Simulation summary

Within rVV10, MoPt$_{2}$Se$_{4}$Te$_{2}$ (P$\bar{3}$m1) is found to have a heat of formation of -0.3 eV/atom.

Within HSEsol, MnCo (Pmma) (under biaxial strain of +1% in the (001) plane) (remark: without LO-TO splitting) is found to have a highest Γ-point phonon frequency of 320 cm-1.

Ca$_{2}$Al$_{2}$Se$_{5}$ (P$\bar{3}$m1) (under biaxial strain of +0.5% in the (0001) plane) was studied in HSE06+D3, where its lowest zone-centre optic mode frequency (negative when imaginary) equals 35.74 cm-1.

In the lab, AgAlO2 (R-3m) shows a highest zone-centre phonon of 711 cm⁻¹ (3-layer polytype, powder, Raman). Within PBEsol, 3R-silver aluminate (remark: without LO-TO splitting) is found to have a highest Γ-point phonon frequency of 695 cm-1.